CaGe$_{2}$P$_{2}$ in #166 was studied in TM (remark: doubtful: it includes the strain energy of another functional's geometry), where its E$_{f}$ equals -0.46 eV per atom.
Zn$_{2}$HgS$_{2}$Se in #160 was studied in HSE06, where its E$_{f}$ equals -0.67 eV per atom.
a (10$\bar{1}$0)-oriented AlNiYb surface in #189 (22.8 Å thick layer) was studied in r2SCAN+rVV10, where its WF equals 3.00 eV.
Within PET-OMAD-S (machine-learned potential), Hf3Sc3Au8 in Amm2 is found to have a compression modulus of 127 GPa.
Within PBEsol, Pb substituting for Al (next to 3 C) in Al6C3N2 in R-3m (1 in 18) is found to have a ΔE$_{sub}$ of 4.99 eV.
A Si$_\text{Ge}$ center in CoIrFe$_{4}$Ge$_{2}$ in #115 (1-in-8 replacement) was studied in r2SCAN, where its ΔE$_{sub}$ equals -0.87 eV.
a (001)-oriented NiHf$_{2}$C surface in #63 (10.1 Å thick layer) was studied in r2SCAN, where its ⟨d$_{NN}$⟩ equals 2.288 Å, its vertical distance between the film's topmost and bottommost nuclei equals 8.961 Å and its minimum interatomic distance equals 2.132 Å.
ScPd2AgGa2 in P-3m1 was studied in HSE06 (remark: doubtful: it includes the strain energy of another functional's geometry), where its E$_{f}$ equals -0.72 eV per atom.
Within PBEsol, a (11$\bar{2}$0)-oriented ZnCd$_{4}$S$_{5}$ surface in #160 (8.1 Å thick layer) is found to have a CBM depth below vacuum of 4.26 eV.
Within PBEsol, TmPt3 in Pm-3m is found to have an E$_{f}$ of -0.83 eV per atom. Experiment gives it a formation enthalpy of -364.4 kJ/mol (powder, direct synthesis calorimetry).
The (110) surface of NpO2 in Fm-3m (5.6 Å film) was studied in r2SCAN (remark: doubtful: it includes the strain energy of another functional's geometry), where its surface energy γ equals 1.56 J/m2.
Within r2SCAN+rVV10, the (100) surface of CsLiI2 in P4/nmm (11.0 Å film) (remark: doubtful: it includes the strain energy of another functional's geometry) is found to have a surface energy γ of 0.19 J/m2.
The (100) surface of Cs2MgBr4 in I4/mmm (13.4 Å film) was studied in PBEsol, where its ionization potential equals 5.49 eV.
A (100) thin film of NiSr$_{2}$O$_{3}$Cl (~8 Å thick, outermost Ni replaced by V) was studied in r2SCAN, where its net magnetization equals 0.21 Bohr magnetons per atom.
WMoNb$_{2}$S$_{6}$Se$_{2}$ in #1 was studied in GFN1-xTB (tight binding), where its N(E) within ~0.4 eV of E$_{F}$ equals 0.613 states/eV per atom and its ΔE$_{mix}$ vs. Cm NbMoS$_{3}$Se and Cm NbWS$_{3}$Se equals -1.260 meV per atom.
A neutral Ag vacancy in Mo7Ag in P4/mmm (32-atom cell, Mo-rich) was studied in SevenNet-0 (machine-learned potential), where its defect formation energy equals 2.27 eV.
a (100)-oriented AuMg$_{2}$BaSi surface in #107 (4.5 Å thick layer) was studied in rMS-RPBEl (remark: doubtful: it includes the strain energy of another functional's geometry), where its surface energy γ equals 0.77 J/m2.
A Bi$_\text{Zn}$ center in defect chalcopyrite Ga$_{2}$ZnSe$_{4}$ in #82 (1-in-5 replacement) was studied in r2SCAN, where its net spin magnetic moment per cell equals 1 μB and its highest spin moment of any atom equals 0.285 μB.
a (110)-oriented PdIr$_{8}$ surface in #139 (11.5 Å thick layer) was studied in r2SCAN, where its surface energy γ equals 3.20 J/m2.
Within PBEsol, a (100)-oriented Ni$_{2}$YLa$_{2}$B$_{2}$N$_{3}$ surface in #139 (5.5 Å thick layer) is found to have a surface energy γ of 1.80 J/m2.
Within r2SCAN, a Rb$_\text{Ba}$ center in Ga$_{2}$Pt$_{2}$SrBa in #164 (1-in-4 replacement) is found to have a N(E) within ~0.4 eV of E$_{F}$ of 0.610 states/eV per atom.
Within HSE06, Bi$_{3}$Y$_{6}$TeSe$_{2}$ in #12 is found to have a theoretical energy band gap of 0.00 eV.
Within r2SCAN-L, a (10$\bar{1}$0) thin film of Al$_{3}$NiSc$_{3}$Si$_{2}$ (about 11 Å thick, orientation given in the ordered crystal's axes, with yttrium in place of the outermost scandium) is found to have a WF of 2.76 eV.
Within mBEEF, AlPt$_{2}$ in #62 is found to have a N(E) within ~0.4 eV of E$_{F}$ of 0.363 states/eV per atom.
Within HSE06, ZrHf$_{4}$CN$_{4}$ in #107 (remark: doubtful) is found to have a N(E) within ~0.4 eV of E$_{F}$ of 0.220 states/eV per atom.
a (100)-oriented In$_{3}$AuBa surface in #107 (4.7 Å thick layer) was studied in r2SCAN, where its surface energy γ equals 0.70 J/m2.
a (10$\bar{1}$1)-oriented Co$_{3}$Fe$_{4}$ surface in #166 (10.1 Å thick layer) was studied in BEEF-vdW (remark: doubtful: it includes the strain energy of another functional's geometry), where its surface energy γ equals 2.66 J/m2.
Within r2SCAN+D3(BJ), Se substituting for Te (site 1 of 3) in MgTe in R3m (1 in 21) (remark: doubtful: it includes the strain energy of another functional's geometry) is found to have a ΔE$_{sub}$ of -0.74 eV.
Within HISS, a P$_\text{S}$ center (site 2 of 2) in Sc$_{6}$Se$_{2}$S$_{3}$ in #12 (1-in-9 replacement) is found to have a N(E) within ~0.4 eV of E$_{F}$ of 0.372 states/eV per atom.
Pb2Sn2Se3Te in Amm2 was studied in r2SCAN+rVV10+SOC, where its mean atomic volume equals 28.7 Å³ per atom.
Within HSE12s, a (110)-oriented AlN surface in #136 (16.8 Å thick layer) is found to have a theoretical energy band gap of 3.73 eV. As measured, bulk AlN (wurtzite, P63mc) has a band gap of 6.2 eV (298 K).
Within PBEsol, Sc6RhAs2 in P-62m is found to have a single-crystal elastic constant C33 of 127.1 GPa, a single-crystal elastic constant C44 of 62.71 GPa, a ν$_{VRH}$ of 0.291, a longitudinal wave speed c$_{L}$ in a polycrystal of 5.509 km s⁻¹, a polycrystalline shear wave velocity of 2.991 km s⁻¹ and a Debye temperature (elastic) of 369.2 K.